Q: What does PBEsol give for CdZnSiO$_4$ [Imma]?
A: The V/N is 11.0 Å³ per atom.

Task: estimate the PBEsol result for RbSbF$_6$ [R-3] (-2.4% isotropic strain within the (10-10) plane).
Answer: cell length c 7.554 angstrom, density 4.182 g/cm³, ⟨d$_{NN}$⟩ 2.033 angstrom, shortest Sb nearest-neighbour distance 1.907 angstrom, distance from antimony to the furthest atom in its first coordination sphere 1.909 angstrom and (10-10) out-of-plane strain 1.510 %
In the lab, unstrained RbSbF6 (R-3) shows c = 7.861 Å (single crystal, single-crystal X-ray diffraction).

Q: What does PBE give for AgInSn [Amm2]?
A: The avg. Fermi velocity v$_F$ is 11.13 10⁵ m/s.

Q: What does PBEsol give for CdIn$_2$Se$_4$ [I-42m] ((001) in-plane biaxial strain of +2.4%, no out-of-plane cell relaxation)?
A: The theoretical smallest valence-to-conduction band gap at the same k-point is 0.673 eV.
Measurements on unstrained CdIn2Se4 (α, P-42m) find a smallest direct gap of 1.73 eV (absorption edge).

Task: estimate the MACE-MPA-0 (machine-learned potential) result for MnZnTe$_2$ [P-6m2].
Answer: arithmetic mean of the Voigt and Reuss shear moduli 9.89 GPa, polycrystalline Young's modulus (Hill) 27.36 GPa, stiffness matrix element C11 60.10 GPa, stiffness matrix element C12 48.06 GPa, stiffness matrix element C13 25.25 GPa and stiffness matrix element C33 47.72 GPa

Task: estimate the SevenNet-l3i5 (machine-learned potential) result for TaNb$_5$Mo$_6$Al$_4$ [C2].
Answer: formation energy -0.24 eV atom⁻¹

Task: estimate the r2SCAN result for AuIn$_2$Bi$_2$ [I4mm].
Answer: theoretical band gap E$_g$ 0.00 eV

Task: estimate the PBEsol result for Ni$_3$Sn$_2$Sb$_2$ [C2/m] (applied [010]–[100] shear of +2.25%).
Answer: electronic density of states near the Fermi level (within about 0.2 eV) 0.432 states/eV per atom, total energy per atom referenced to zero strain 1.423 meV per atom and shear component of the stress tensor 1.143 GPa

Task: estimate the PBEsol result for ZrTiCr2N4 [P2/m].
Answer: density 6.543 g/cm³, ⟨d$_{NN}$⟩ 2.082 angstrom, a-axis length 4.998 angstrom, length of lattice vector b 3.065 angstrom, cell length c 5.298 angstrom and conventional-cell β 110.7 °

Q: What does PBE give for YScN2 [P3m1] (+2% uniaxial strain along [0001])?
A: The average lateral strain is -0.349 %.

Q: What does r2SCAN+D3(BJ) give for Pt3Se2Te4 [C2/m] (C2/m order with 44% unlike pairs)?
A: The theoretical band gap E$_g$ is 0.00 eV.

Task: estimate the PET-OMat-S (machine-learned potential) result for BiSb [R3m] (+4.5% isotropic strain within the (11-20) plane).
Answer: softest optical mode frequency at q = 0 (negative if unstable) 99.37 1/cm

Task: estimate the PBE result for YAlSi2O7 [C2/m] (remark: doubtful).
Answer: hole conductivity effective mass (directional harmonic mean) 2.463 m₀

Task: estimate the LDA result for 24R-SiC ([0001] axis strained uniaxially by +1.5%).
Answer: theoretical band gap E$_g$ 1.62 eV
Experiment gives unstrained SiC (24-layer polytype, R3m) a band gap of 2.73 eV (optical).

Task: estimate the r2SCAN result for VTi$_3$Si$_2$Ge$_2$ [Pm].
Answer: formation energy -0.60 eV atom⁻¹

Q: What does PW91 give for LaBi$_2$AlO$_6$ [R3]?
A: The formation energy is -2.13 eV atom⁻¹.

Task: estimate the GFN1-xTB (tight binding) result for Ge$_5$Si [P3m1] (+1.5% isotropic strain within the (11-20) plane) (remark: without LO-TO splitting).
Answer: top zone-centre optical mode 308 1/cm

Q: What does PBE give for Al$_5$PAs$_4$ [I-4m2] (with the lattice vectors of Ga$_5$PAs$_4$)?
A: The theoretical smallest valence-to-conduction band gap at the same k-point is 1.600 eV.

Task: estimate the HSE06 result for PbSnSb$_2$ [R3m] (under 2 GPa).
Answer: theoretical band gap E$_g$ 0.00 eV

Q: What does PBEsol give for Cd$_2$ZnTe$_3$ [I-4m2] ([001] axis strained uniaxially by -3%) (remark: without LO-TO splitting)?
A: The top zone-centre optical mode is 175 1/cm.

Q: What does PBE give for Y$_3$ScO$_6$ [R3]?
A: The formation energy is -3.52 eV atom⁻¹.

Q: What does GLLB-SC give for BaPbSn$_2$O$_6$ [P4/mmm] (remark: doubtful)?
A: The hole conductivity effective mass (directional harmonic mean) is 1.708 m₀.

Task: estimate the rSCAN result for MnPd$_2$Sb [P4/mmm] (FM state).
Answer: formation energy -0.41 eV atom⁻¹

Task: estimate the SevenNet-0 (machine-learned potential) result for AgCuS [P4/nmm] (at 12 GPa).
Answer: V/N 14.6 Å³ per atom
As measured, AgCuS (Pmc21) at ambient pressure has a volume of 17.63 Å³/atom (120 K, diffraction).

Q: What does PBE give for MgZnSe$_2$ [R-3m] ([0001] axis strained uniaxially by +2%) (remark: doubtful: the gap is so narrow that the bands may be inverted)?
A: The electron effective mass is 0.21 m₀.

Task: estimate the PET-OMat-S (machine-learned potential) result for Ni$_6$AuHg [P-6m2] (+0.75% isotropic strain within the (11-20) plane).
Answer: V/N 12.9 Å³ per atom

Task: estimate the PBE0@PBE result for SnCdO$_2$ [P4mm].
Answer: theoretical smallest valence-to-conduction band gap at the same k-point 1.991 eV

Task: estimate the CHGNet 0.3.0 (machine-learned potential) result for BaSrTi2O6 [Fm-3m] (-2% uniaxial strain along [001]).
Answer: V/N 12.6 Å³ per atom

Task: estimate the TPSS result for AuBe [Pm-3m].
Answer: electronic density of states near the Fermi level (within about 0.2 eV) 0.235 states/eV per atom, avg. Fermi velocity v$_F$ 13.27 10⁵ m/s and energy relative to the P213 phase 14.14 meV per atom

Q: What does GW (G0W0 from PBEsol) give for AlBN2 [P-4m2] (-3.6% biaxial strain in the (001) plane, other dimensions held)?
A: The theoretical smallest valence-to-conduction band gap at the same k-point is 4.946 eV.

Task: estimate the PBEsol result for YMg3Si2 [P6/mmm].
Answer: a-axis length 5.713 angstrom, cell length c 4.282 angstrom, density 2.991 g/cm³, ⟨d$_{NN}$⟩ 2.802 angstrom, shortest Mg nearest-neighbour distance 2.703 angstrom and distance from magnesium to the furthest atom in its first coordination sphere 2.856 angstrom

Q: What does HSE06@PBE give for Ge$_3$Cl$_8$ [P2$_1$/c] ([010] axis strained uniaxially by -1.6%)?
A: The theoretical smallest valence-to-conduction band gap at the same k-point is 2.504 eV.